Simulation summary

HSE06 hybrid DFT run on Y6NiGe2 in No. 189, +1% (10-10) biaxial strain finished: density of states within about 0.2 eV of the Fermi energy = 0.979 states/eV per atom
r2SCAN meta-GGA run on MnCoGe in No. 107 (remark: doubtful: it relaxed to a cell whose proportions differ from the given one's by over 8%) finished: density of states within about 0.2 eV of the Fermi energy = 0.695 states/eV per atom, Fermi-surface average of vF = 3.334 10⁵ m/s, spin polarization near EF = -60.03 %, largest local magnetic moment (spin contribution) = 3.690 μ_B, M_orb for the most magnetic atomic species = 0.019 μ_B; vs experiment: MnCoGe (hexagonal Ni2In-type, P63/mmc): ordered moment = 2.4 μB (for Mn, NMR)